Calculated properties

SnNa2H5F (I4mm) by SevenNet-0 (machine-learned potential) (remark: doubtful: it relaxed to a cell whose proportions differ from the given one's by over 8%) => B_0 23 GPa
EuFCl (P4/nmm), +2% uniaxial strain along [001] by PBEsol => net magnetization 2.33 μB per atom
C6H9N3S2 (P21), +1.2% biaxial strain in the (001) plane by r2SCAN+D3(BJ) => volume 11.8 Å^3/atom
ordered AlP0.625As0.375 (Amm2), Amm2 configuration, 38% heteroatomic pairs by LDA (remark: doubtful: it includes the strain energy of another functional's geometry) => heat of formation -0.55 eV atom⁻¹
WGe4C5 (R3m) by PBEsol => electronic density of states near the Fermi level (within about 0.2 eV) 0.140 states/eV per atom
FeP (I4/mmm) by LDA => volume 12.0 Å^3/atom; vs measured: FeP (Pna21): volume 11.65 Å³/atom (diffraction)
Be3Ba3As2PH3 (R3), biaxially strained by +1.6% in the (10-10) plane by PBEsol (remark: doubtful: two programs disagree under PBEsol) => directionally averaged hole effective mass (harmonic mean) 1.119 m_e
Sc2TlRbTe4 (P-6m2) by SevenNet-0 (machine-learned potential) => elastic stiffness c44 11.66 GPa, Poisson's ratio (Hill) 0.306, aggregate compressional wave velocity V_P 2.781 km s⁻¹, polycrystalline transverse sound velocity 1.470 km s⁻¹, Debye temperature from elastic constants 151.7 K
CrV4Si3 (I4/mcm) by SevenNet-0 (machine-learned potential) (remark: without LO-TO splitting) => highest-frequency Γ mode without LO–TO splitting 455 cm⁻¹
Sr5Bi2OTe (P4/mmm) by GLLB-SC => conduction-band effective mass 0.27 m_e
ordered CdSe0.5Te0.5 (P-4m2), uniaxial strain ε = +3% along [100] by r2SCAN => lowest optical-branch frequency at the BZ center (negative for an imaginary mode) 38.59 cm⁻¹
LiGeBiSe3 (P3m1) by rev-vdW-DF2 => B_0 41 GPa
Hf3GeO (Cmcm), +1.2% uniaxial strain along [100] by PBEsol => volume 15.9 Å^3/atom
FeSbO4 (I4_1md) by PBEsol+DMFT => calculated E_gap 1.82 eV
PdCa4S6 (R-3c) by PBEsol => elastic stiffness c33 90.73 GPa, elastic stiffness c44 18.76 GPa, Poisson's ratio (Hill) 0.303, aggregate compressional wave velocity V_P 4.896 km s⁻¹, polycrystalline transverse sound velocity 2.605 km s⁻¹, Debye temperature from elastic constants 315.2 K
SnAuPd (F-43m) by r2SCAN (remark: doubtful: two programs disagree under PBEsol) => reflectance at 589 nm 64.40 %, refractive index at 589 nm 1.179, refractive index at 193 nm 1.205